Computed values

- Y2C2IBr, V_Y[0] defect (site 1 of 2) in a sheet, 24-site supercell: GGA-PBE (remark: doubtful) workfunction 4.33 eV
- tetragonal LaOs2Si2(100) slab (space group I4/mmm, no. 139), t_film = 8.4 Å: BLYP workfunction 3.89 eV
- trigonal ZrV2CN2(11-20) slab (space group P3m1, no. 156), t_film = 6.1 Å: GGA-PBEsol workfunction 3.61 eV
- PdAu, (11-20) film, about 7 Å thick ({110} on the underlying cubic axes), with Ag for the outermost Pd: GGA-PBE workfunction 4.79 eV
- SnPbS2, (110) film, around 12 Å thick, {100} surface in the parent cubic setting, substitutional Cd on the outermost Pb sites: LDA workfunction 4.70 eV
- WMoAs2I2, sheet: HSE (remark: doubtful: this k-mesh is coarse for a metal) workfunction 3.18 eV
- orthorhombic Th2SiGe(010) slab (space group Pmc2_1, no. 26), t_film = 17.6 Å: r²SCAN workfunction 3.34 eV
- ZnTi4As4Se (space group I4/mmm), (001) surface, 7.6 Å film: GGA-PBEsol workfunction 4.15 eV
- hexagonal Au2InGa2(0001) slab (space group P6_3/mmc, no. 194), t_film = 19.7 Å: LDA workfunction 4.35 eV
- tetragonal HfTiAg(100) slab (space group I4mm, no. 107), t_film = 6.1 Å: GGA-PBEsol workfunction 3.71 eV
- C49 TiSi2(001) slab, t_film = 5.3 Å: GGA-PBE workfunction 4.44 eV [lab value: TiSi2 (Fddd): work function = 3.95 eV]
- rutile VO2 (space group P42/mnm), (100) surface, 9.2 Å film: GGA-PBE workfunction 5.79 eV [lab value: VO2 (P21/c): work function = 4.81 eV]
- orthorhombic Ta3MoCo2(110) slab (space group Fmm2, no. 42), t_film = 8.5 Å: GGA-PBEsol workfunction 4.44 eV
- orthorhombic CrTaO4(100) slab (space group Cmmm, no. 65), t_film = 6.5 Å: GGA-PBEsol workfunction 4.99 eV
- FeB-type HfSi (space group Pnma), (100) surface, 6.8 Å film: r²SCAN workfunction 2.77 eV
- YSc2N3 (space group P-3m1), (10-10) surface, 5.6 Å film: GGA-PBEsol workfunction 3.76 eV
- trigonal ZrSeTe (space group P3m1, no. 156), sheet, 2L: BLYP (remark: doubtful) workfunction 4.63 eV
- fcc Ru(111) slab, t_film = 8.8 Å: r²SCAN workfunction 4.92 eV [lab value: Ru (hcp, P63/mmc): work function = 4.52 eV (photoelectric)]
- tetragonal NaFeAs(100) slab (space group P4/nmm, no. 129), t_film = 7.7 Å: LDA (remark: doubtful) workfunction 3.43 eV [lab value: NaFeAs (P4/nmm): work function = 2.45 eV (on the (001) face, by laser photoemission, on a cleaved crystal)]
- orthorhombic CaGa(100) slab (space group Cmcm, no. 63), t_film = 3.9 Å: GGA-PBE workfunction 2.33 eV
- KHg2, (110) film, thickness ≈ 9 Å, Au substituted for the outermost Hg: LDA workfunction 3.45 eV
- FeNiB2 (space group Pmc21), (010) surface, 7.8 Å film: GGA-PBE (remark: doubtful) workfunction 5.08 eV
- tetragonal PtCuAl4(101) slab (space group P4/mmm, no. 123), t_film = 13.4 Å: GGA-PBEsol workfunction 4.33 eV
- CoAuSi2 (space group Pmn21), (100) surface, 7.0 Å film: GGA-PBE workfunction 4.76 eV
- In2SbBi (space group P21/m), (010) surface, 4.8 Å film: GGA-PBEsol workfunction 4.20 eV
- hexagonal TaSe2 (space group P6_3/mmc, no. 194), sheet, 3L: r²SCAN workfunction 5.55 eV [lab value: TaSe2 (P63/mmc): work function = 5.5 eV (film, 4 layers, in-situ ultraviolet photoemission)]
- MnCoPdNi (space group Pmm2), (110) surface, 4.2 Å film: BLYP workfunction 4.24 eV
- orthorhombic PdNiGeSi(100) slab (space group Pmn2_1, no. 31), t_film = 8.4 Å: GGA-PBE workfunction 4.58 eV
- tetragonal Y2Pd2Pb(100) slab (space group P4/mbm, no. 127), t_film = 11.6 Å: GGA-PBEsol workfunction 3.13 eV
- rock-salt HfC(001) slab, t_film = 11.5 Å: GGA-PBEsol workfunction 4.27 eV [lab value: HfC (Fm-3m): work function = 3.47 eV (298 K)]
- AuBr, Te_Br defect in a sheet, 12.5% Te substitution: GGA-PBEsol (remark: doubtful) workfunction 5.17 eV
- tetragonal LiFeP(100) slab (space group P4/nmm, no. 129), t_film = 7.3 Å: GGA-PBEsol (remark: doubtful) workfunction 4.29 eV